ordered Pd$_2$Ge$_{0.5}$Si$_{0.5}$ (P$\bar{6}$) / LAK / N(E) within ~0.4 eV of E$_F$ 0.198 states/eV per atom
Mo5 Ni1 (P$\bar{6}$m2) / PET-OMat-S (machine-learned potential) / lowest zone-centre optic mode frequency (negative when imaginary) -52.17 1/cm
PdInSn2 (P-3m1), +2.4% biaxial strain in the (10-10) plane / revPBE / N(E) within ~0.2 eV of E$_F$ 0.397 states/eV per atom / mean Fermi velocity ⟨v$_F$⟩ 7.767 10⁵ m/s
C4 Dy1 La1 Ni2 (Amm2), -1.2% biaxial strain in the (001) plane / SevenNet-l3i5 (machine-learned potential) / E$_{strain}$ 2.494 meV/atom / average in-plane stress (tensile positive) -2.574 GPa
MnCoNi6 (P4/mmm), +0.8% biaxial strain in the (001) plane / AM05 (remark: doubtful: it includes the strain energy of another functional's geometry) / E$_{strain}$ 1.924 meV/atom
PtGe (F-43m) / PBEsol / volume 21.4 Å3/atom; vs experiment: PtGe (Pnma): volume = 16.14 Å³/atom (diffraction)
indium monosulfide (InS) (C2/m), +1% biaxial strain in the (001) plane, other dimensions held / PBE+D3(BJ) (remark: without LO-TO splitting) / highest phonon wavenumber at q = 0 (without LO–TO splitting) 284 1/cm; vs experiment: unstrained InS (Pnnm): highest zone-centre phonon = 317.6 cm⁻¹ (single crystal, 300 K, Raman scattering)
C1 Ge2 Si2 Sn1 (P3m1) / r2SCAN / N(E) within ~0.2 eV of E$_F$ 0.243 states/eV per atom